DFT results

Mg$_{6}$CuSn (Amm2), Mg-site In (site 1 of 4), 16.7% In by GGA-PBE -> density of states within about 0.4 eV of the Fermi energy 0.383 states/eV per atom
ordered GaTe$_{0.5}$Se$_{0.5}$ (P6$_{3}$mc) by LDA (remark: doubtful: it includes the strain energy of another functional's geometry) -> heat of formation -0.42 eV per atom
ordered GaP$_{0.75}$As$_{0.25}$ (Amm2), Ga-site Ge (next to 2 As and 2 P), 1 in 16 by GGA-PBE (remark: doubtful: it includes the strain energy of another functional's geometry) -> energy of substitution 1.44 eV
Zn$_{2}$HgSeTe$_{2}$ (P3m1), neutral Zn-on-Hg antisite, 24-atom cell by HSEsol -> calculated maximum gap around the Fermi energy 0.740 eV, calculated HOMO-LUMO gap 0.740 eV
CoPtGeSi (Pmn2$_{1}$), (100) slab, 5.2 Å film by PW91 -> workfunction 4.63 eV
1T-niobium diselenide, 2D slab, 1 layer by GGA-PBE -> density of states within about 0.2 eV of the Fermi energy 0.700 states/eV per atom
Ga3Te2S, sheet by PET-OMat-S (machine-learned potential) (remark: doubtful: the cell and its end members may not have kept one structure) -> alloy formation energy referenced to the corresponding GaS and GaTe sheets 10.89 meV per atom
W$_{4}$Mo$_{3}$ (I4/mmm) by GGA-PBEsol -> bulk elastic modulus 305 GPa
WHfMoReSe8 (Pmm2) by LDA (remark: doubtful: it includes the strain energy of another functional's geometry) -> excess enthalpy over a mechanical mixture of Pmm2 WMo$_{2}$ReSe$_{8}$ and Pmm2 WHf$_{2}$ReSe$_{8}$ 39.33 meV per atom
Co$_{3}$NiSi$_{8}$ (Pmmm) by GGA-PBE -> density of states within about 0.4 eV of the Fermi energy 0.270 states/eV per atom
BeCdSSe (R3m), (11$\bar{2}$0) slab, 7.7 Å film by GGA-PBEsol -> electron affinity 3.80 eV
Zr2TiSnS8 (C2/m), neutral S vacancy (next to 1 Sn and 2 Zr), 24-atom cell by GGA-PBE -> average nearest-neighbor outward relaxation at the defect site 0.108 Å, maximum change in position of a host atom 0.453 Å
marcasite-type ruthenium diantimonide, (100) slab, 15.0 Å film by PET-OMAD-S (machine-learned potential) -> E$_{surf}$ 1.75 J m⁻²
zirconium nitride (ZrN) (P6$_{3}$/mmc), (10$\bar{1}$0) slab, 8.2 Å film by PBE+rVV10L -> density of states within about 0.2 eV of the Fermi energy 0.396 states/eV per atom
Li$_{2}$BiAsO$_{6}$ (R3) by SCAN -> mean atomic volume 10.8 Å^3/atom
ordered Mg$_{0.8}$Zn$_{0.2}$O (R$\bar{3}$m) by HSEsol -> calculated maximum gap around the Fermi energy 4.930 eV, calculated HOMO-LUMO gap 4.930 eV
ordered MgTe$_{0.25}$Se$_{0.75}$ (R3m), neutral Se vacancy (site 1 of 3), under -3% of biaxial strain in the (0001) plane (on the ordered crystal's own axes), 32-atom cell by GGA-PBE -> calculated maximum gap around the Fermi energy 1.179 eV, calculated HOMO-LUMO gap 1.179 eV
wolframite indium tantalate (P2/c) by HSE06@PBE -> calculated energy band gap 5.43 eV
platinum disulfide (PtS$_{2}$) (P$\bar{3}$m1) by SCAN -> calculated energy band gap 0.16 eV [measured: band gap = 0.7 eV (powder, quoted from Hulliger)]
CoRuAl$_{2}$ (Fm$\bar{3}$m), neutral Al-on-Co antisite, 32-atom cell, from the pure elements by GGA-PBEsol -> defect formation energy 0.69 eV
anatase-type ZrO2 (I41/amd), (001) surface, 5.3 Å film by SCAN (remark: doubtful: it includes the strain energy of another functional's geometry) -> E$_{surf}$ 1.29 J m⁻² [measured: ZrO2 (amorphous): mean surface energy = 0.5 J/m² (surface in air, drop solution calorimetry)]
NbWMo (Fmm2), (010) slab, 6.8 Å film by GGA-PBE (remark: doubtful: it includes the strain energy of another functional's geometry) -> E$_{surf}$ 2.90 J m⁻²
Cu$_{2}$As (P4/nmm), (100) slab, 3.7 Å film by GGA-PBEsol -> density of states within about 0.2 eV of the Fermi energy 0.797 states/eV per atom
W2S3Te (Pmn21), sheet, 1 layer by MACE-MPA-0+D3(BJ) (machine-learned potential) -> heat of formation -0.58 eV per atom